compound & space group & case & functional & remark & result & measured \\
\hline
Mg4GeHfO8 & No. 156 & - & PBE & - & volume 12 Å3/atom & - \\
SrGaSn & No. 194 & - & vdW-DF-C09 & - & formation energy per atom -0.7 eV per atom & - \\
Li6TiV2F18 & No. 5 & - & PBE+U & - & volume 11 Å3/atom & - \\
V3O4 & Fd-3m & +2.4% biaxial strain in the (001) plane & AM05 & - & computed bandgap 0.0 eV & - \\
Y2AlSi2 & No. 71 & +0.75% (001) biaxial strain & PET-OMat-S (machine-learned potential) & - & volume 21 Å3/atom & unstrained Y2AlSi2 (Immm): volume = 20.17 Å³/atom (diffraction) \\
Rb2Sn2O5 & No. 123 & +2.4% strain along the [100] axis, no transverse cell relaxation & LAK & doubtful & DOS near EF (about ±0.2 eV) 0.070 states/eV per atom & - \\
BaB6 & Pm-3m & -1.2% biaxial strain in the (110) plane & PBE+D3(BJ) & without LO-TO splitting & highest-frequency Γ mode without LO–TO splitting 1151 cm^-1 & - \\
Ga5P2As2Sb & No. 8 & -3% (001) biaxial strain & HSE06@PBE & - & computed bandgap 1.1 eV & - \\
Ag6TeSe5 & No. 156 & +0.75% [0001] uniaxial strain & PET-OMat-S (machine-learned potential) & - & volume 27 Å3/atom & - \\
Fe2CoPdB2 & No. 8 & - & PBEsol & - & density 8.728 g/cc; nearest-neighbor distance averaged over all atoms 2.094 angstrom; lattice parameter a 7.157 angstrom; lattice parameter b 4.374 angstrom; c 5.095 angstrom; cell angle beta (conventional cell) 134.6 deg & - \\
α-Bi2Se3 & - & - & PBE+D3(BJ) & - & lattice parameter a 4.145 angstrom; c 28.42 angstrom; density 7.714 g/cc; nearest-neighbor distance averaged over all atoms 2.906 angstrom & a = 4.143, c = 28.636 Å (rhombohedral alpha, hexagonal setting), density = 7.5 g/cm³ (hexagonal, 298 K) \\
VGe2Sb & No. 160 & +2.4% (0001) biaxial strain & PBEsol & - & strain perpendicular to the (0001) plane -1.631 % & - \\
Hg4SSeTe2 & No. 111 & using the Cd4SSeTe2 cell parameters & r2SCAN0 & doubtful: the run may have ended in a false, metastable or unconverged electronic or spin state & computed lowest direct bandgap 0.490 eV & - \\
Na4TeO5 & No. 2 & - & PBE & - & lattice parameter a 5.774 angstrom; lattice parameter b 5.816 angstrom; c 8.633 angstrom; density 3.881 g/cc; nearest-neighbor distance averaged over all atoms 2.114 angstrom; shortest O–neighbor distance in the first coordination shell 1.924 angstrom & a = 5.563, b = 5.714, c = 8.462 Å (on the paper's own axes) \\
orthorhombic GeSe & - & - & rev-vdW-DF2 & - & largest Ge–ligand distance in the first coordination shell 2.613 angstrom & - \\
Al5InWO12 & No. 1 & -0.5% (001) biaxial strain & PBE & - & CBM effective mass 2.93 m_e & - \\
fcc Ru & - & - & r2SCAN & - & volume 14 Å3/atom & Ru (P63/mmc): volume = 13.57 Å³/atom (diffraction) \\
ilmenite (FeTiO3) & - & - & PBE+rVV10L & - & magnetization M 0.8 μB per atom & - \\
PtCu2 & P-3m1 & - & PET-OMAD-S (machine-learned potential) & - & formation energy per atom -0.1 eV per atom & - \\
delta-YH2 & - & - & LDA & - & DOS near EF (about ±0.2 eV) 0.227 states/eV per atom; ⟨vF⟩ 6.275 10⁵ m/s; VRH shear modulus G 53.71 GPa; Hill-averaged Young's modulus 134.9 GPa; elastic tensor component C11 137.7 GPa; elastic tensor component C12 69.28 GPa & shear modulus = 56.6 GPa (polycrystal, resonant ultrasound spectroscopy), Young's modulus = 139 GPa (polycrystal, resonant ultrasound spectroscopy) \\
ZrTiV2Co4Si4 & No. 6 & +2% (001) biaxial strain & PBE & - & largest Si–ligand distance in the first coordination shell 2.743 angstrom; strain perpendicular to the (001) plane -1.523 % & - \\
YSnSbS4 & - & sheet & r2SCAN & doubtful: differences from other cells or methods may come from unequal k-meshes, smearings or other settings & CBM effective mass 0.72 m_e & - \\
Ca2AgSn & Amm2 & +2.4% biaxial strain in the (100) plane & PBEsol & - & largest Sn–ligand distance in the first coordination shell 3.355 angstrom; strain perpendicular to the (100) plane -1.341 % & - \\
AlIn3O6 & No. 148 & - & r2SCAN & - & CBM effective mass 0.23 m_e & - \\